Calculated properties

Mn2TiO5 in C2/c
functional: HSE06
volume: 10.6 Å³ per atom

Mg5Ta3N8 in R-3m
functional: r2SCAN
bulk modulus: 212 GPa

ZnBe2S3 in Cmc21
functional: HSE06
computed band gap: 4.75 eV

Mg16TcSb7N24 in Pm
functional: HSEsol
computed band gap with spin-orbit coupling: 1.27 eV
density: 4.42 g/cm³
energy above competing phases: 46 meV/atom

ThPd5Cd2 in I4/mmm
functional: r2SCAN
shear modulus: 45 GPa
Young's modulus: 122 GPa

CsHf2Zr3N6 in P-3m1
functional: r2SCAN
density: 8.60 g/cm³
energy above competing phases: 44 meV/atom
cohesive energy: 6.62 eV/atom
states at Fermi level: 0.24 per eV per atom

KTi5Se8 in C2/m
functional: r2SCAN
volume: 21.9 Å³ per atom

Lu2ZnSe4 in P-3m1, neutral Se vacancy, Se-rich
functional: r2SCAN+rVV10
defect formation energy: 3.91 eV

Mg27Te23S4 in F-43m
functional: r2SCAN+rVV10
bulk modulus: 41 GPa

CsTa8Ga2Sb4 in P4/mmm
functional: r2SCAN
bulk modulus: 61 GPa

Zr5Pb4 in P63/mcm
functional: r2SCAN
density: 10.15 g/cm³
energy above competing phases: -25 meV/atom
cohesive energy: 4.80 eV/atom
states at Fermi level: 0.49 per eV per atom

SrNi5Co2O14 in P-1
functional: r2SCAN+U
mean surface energy of the equilibrium shape: 0.84 J/m²
share of the equilibrium shape on its main form of face: 55 %
flatness of the equilibrium shape: 2.92
elongation of the equilibrium shape: 1.03
sphericity of the equilibrium shape: 0.73
formation energy of a 5 nm particle: -0.992 eV per atom

MgS in P4mm, spin polarization neglected
functional: r2SCAN
volume: 18.1 Å³ per atom
experimental value: MgS (Fm-3m): volume 17.61 Å³/atom (diffraction)

KV10S4 in P4/mmm
functional: r2SCAN
energy of formation: -0.67 eV per atom

KPbBiTeO6 in P21
functional: r2SCAN
density: 7.52 g/cm³
cohesive energy: 3.89 eV/atom

ZrGeSi2Te6 in R3
functional: optB88-vdW
volume: 31.2 Å³ per atom

Hf8N8Te9 in R-3m
functional: r2SCAN
net moment: 0.00 μB per atom

K4Ta2Se9 in P1
functional: G0W0@r2SCAN (with r2SCAN's spin-orbit coupling added)
computed least direct gap by G0W0 with spin-orbit coupling: 3.12 eV
computed excess of the least direct gap over the band gap by G0W0 with spin-orbit coupling: 0.11 eV

RhRu3Te8 in R-3
functional: r2SCAN
bulk modulus: 114 GPa

Sr3LaMnCrO8 in Amm2
functional: r2SCAN+U
density: 5.79 g/cm³
energy above competing phases: -11 meV/atom

Ba2TaAs3 in Pnma
functional: HSE06
computed least direct gap: 1.13 eV

BaRuSi in P4/nmm
functional: a learned potential, on slabs that it relaxed and DFT didn't
mean surface energy of the equilibrium shape, from slabs that a learned potential relaxed and DFT didn't: 0.50 J/m²
share of the equilibrium shape on its main form of face, from slabs that a learned potential relaxed and DFT didn't: 68 %
flatness of the equilibrium shape, from slabs that a learned potential relaxed and DFT didn't: 5.1
elongation of the equilibrium shape, from slabs that a learned potential relaxed and DFT didn't: 1
sphericity of the equilibrium shape, from slabs that a learned potential relaxed and DFT didn't: 0.63

Mg4Ti3O10 in C2
functional: r2SCAN
density: 3.56 g/cm³
energy above competing phases: 40 meV/atom
cohesive energy: 6.07 eV/atom

MoNi14Si in P4/mmm
functional: r2SCAN
computed band gap: 0.00 eV